| formula | space group | case | theory | result | measured |
|---|---|---|---|---|---|
| Ge₃SSeTe | P1, No. 1 | neutral Te vacancy (site 2 of 2), 36-site supercell | HSE12s | calculated widest DOS gap near the Fermi level E$_{F}$ 0.529 eV; calculated energy of the lowest unoccupied state relative to the highest occupied state 0.529 eV | - |
| YScTa$_{2}$O$_{8}$ | C2 | P substitutional on O (site 4 of 4), on 1 of 16 sublattice sites | DFT (PBEsol) | calculated widest DOS gap near the Fermi level E$_{F}$ 1.104 eV; calculated energy of the lowest unoccupied state relative to the highest occupied state 0.380 eV | - |
| Zn$_{2}$CrAl$_{3}$O$_{8}$ | R$\bar{3}$m | - | LC-ωPBE | calculated widest DOS gap near the Fermi level E$_{F}$ 10.92 eV; calculated energy of the lowest unoccupied state relative to the highest occupied state 10.92 eV; highest spin moment of any atom 2.590 μB | - |
| MgGa$_{2}$Te$_{4}$ | I$\bar{4}$ | Cd substitutional on Mg, on 1 of 5 sublattice sites | sX-LDA | calculated widest DOS gap near the Fermi level E$_{F}$ 1.924 eV; calculated energy of the lowest unoccupied state relative to the highest occupied state 1.924 eV | - |
| Sr$_{2}$SnO$_{4}$ (strontium orthostannate) | Cmce | Cd substitutional on Sn, on 1 of 4 sublattice sites | PBE0 | calculated widest DOS gap near the Fermi level E$_{F}$ 2.883 eV; calculated energy of the lowest unoccupied state relative to the highest occupied state 1.216 eV; net spin magnetic moment per cell 2 μB; highest spin moment of any atom 0.333 μB | undoped Sr2SnO4 (Cmce): optical gap = 4.6 eV (roughly, at an unstated temperature, by optical absorption) |
| Sn$_{6}$SiO$_{8}$ | I$\bar{4}$m2 | Zn substitutional on Sn, on 1 of 12 sublattice sites | PBE0 | calculated widest DOS gap near the Fermi level E$_{F}$ 2.659 eV; calculated energy of the lowest unoccupied state relative to the highest occupied state 2.659 eV | - |
| CuBC4N4 | P-43m | Co substituting for Cu, 1 in 4 | ωB97X | calculated widest DOS gap near the Fermi level E$_{F}$ 4.468 eV; calculated energy of the lowest unoccupied state relative to the highest occupied state 0.000 eV; net spin magnetic moment per cell 2 μB; highest spin moment of any atom 2.107 μB | - |
| YSc2InN4 | Pmmm | - | LAK | calculated widest DOS gap near the Fermi level E$_{F}$ 1.263 eV; calculated energy of the lowest unoccupied state relative to the highest occupied state 1.263 eV | - |
| Al$_{2}$CO (aluminum monoxycarbide) | P$\bar{4}$m2 | neutral vacant O site, supercell of 32 atoms | GW (G₀W₀@r²SCAN) | calculated widest DOS gap near the Fermi level E$_{F}$ 2.171 eV; calculated energy of the lowest unoccupied state relative to the highest occupied state 2.171 eV | - |
| rhombohedral lanthanum gallate | - | - | HSE06 hybrid DFT | calculated widest DOS gap near the Fermi level E$_{F}$ 5.570 eV; calculated energy of the lowest unoccupied state relative to the highest occupied state 5.570 eV | LaGaO3 (Pnma): band gap = 4.4 eV |
| Pb$_{5}$S$_{4}$Te | Immm | neutral vacant S site (site 2 of 2), supercell of 30 atoms | r²SCAN+rVV10 | calculated widest DOS gap near the Fermi level E$_{F}$ 0.313 eV; calculated energy of the lowest unoccupied state relative to the highest occupied state 0.313 eV | - |
| NaHgF$_{3}$ | R3c | - | B1WC | calculated widest DOS gap near the Fermi level E$_{F}$ 3.151 eV; calculated energy of the lowest unoccupied state relative to the highest occupied state 3.151 eV | - |